Calculations on a Ge(Ga) center in monoclinic InGaAl2N4 (space group Pm) (sublattice concentration 1/4) with mBJ yield a computed widest band gap in the vicinity of the Fermi level of 2.449 eV and a computed E_LUMO − E_HOMO of 0.000 eV.
Measurements on the (110) surface of ZnS (F-43m) find an ionisation energy of 7.5 eV ((110) face, photoemission). With PBE, we obtain for the (110) surface of zinc-blende ZnS (slab thickness = 7.7 Å) an ionization potential of 6.1 eV.
With PET-MAD-S 1.6+D3(BJ) (machine-learned potential), we obtain for a 2D form of monoclinic BiSbSeTe2 (space group Pm) (1 monolayer) a formation energy of -0.2 eV atom⁻¹.
With PBE, we obtain for a neutral V(Bi) center (4-fold site) in a sheet of Bi2OSe2 (20-atom host supercell) a thickness t measured between outermost atomic centres of 13.77 Å, an average nearest-neighbor outward relaxation at the defect site of 0.228 Å and a maximum host-atom displacement of 2.214 Å.
With r2SCAN, we obtain for a Cd(Al) center (next to 8 Al and 4 Ga) in monoclinic ordered Ga0.5Al0.5 (space group Pm) (sublattice concentration 1/16) an energy of substitution of 0.5 eV.
With r2SCAN, we obtain for a neutral V(Sn) center in rhombohedral Au5Sn (space group R32) (supercell of 24 atoms, under gold-rich conditions) an E_form of 0.7 eV.
As measured, the (110) surface of Cu (Fm-3m) has a work function of 4.7 eV (fcc, (110) face). Calculations on the (110) surface of cubic Cu (space group Fm-3m) (slab thickness = 3.8 Å) with PBEsol yield a workfunction of 4.6 eV.
Calculations on the (11-20) surface of Ge3C (space group P3m1) (7.2 Å film) with r2SCAN yield an ionization potential of 4.5 eV.
With PBEsol, we obtain for the (010) surface of Cd3HgZnTe5 (space group Cm) (6.8 Å film) a conduction band minimum below the vacuum level of 3.8 eV.
With PBE+U, we obtain for the (100) surface of monoclinic NaCuO2 (space group C2/m) (slab thickness = 8.6 Å) an ionization potential of 5.7 eV.
With PET-OMAD-S (machine-learned potential), we obtain for Hf2Ti2CN (space group Pm) a compression modulus of 181 GPa.
Calculations on a neutral Al vacancy (site 3 of 4) in In2Al4NP5 (space group P1) (24-atom cell) with r2SCANh (remark: doubtful) yield a total magnetization of the cell of 0.500 μ_B and a largest local magnetic moment (spin contribution) of 0.107 μ_B.
Calculations on tetragonal ordered Sc0.5Al0.5N (space group P-4m2) with revTPSS yield an effective mass of electrons of 0.58 m₀.
With PBE, we obtain for a Si(P) center in monoclinic BaSnP2O8 (space group C2/m) (12.5% Si doping) a total magnetization of the cell of 0.997 μ_B and a largest local magnetic moment (spin contribution) of 0.300 μ_B.
With PBEsol, we obtain for a 2D form of trigonal ZrAsBr (space group P3m1) (number of layers: 2) a computed minimum direct band gap of 1.046 eV.
Calculations on K2PdBrCl3 (space group Amm2) with r2SCAN (remark: doubtful: it includes the strain energy of another functional's geometry) yield a ΔE_mix vs. P4/mmm K2PdCl4 and P4/mmm K2PdBr4 of 0.804 meV/atom.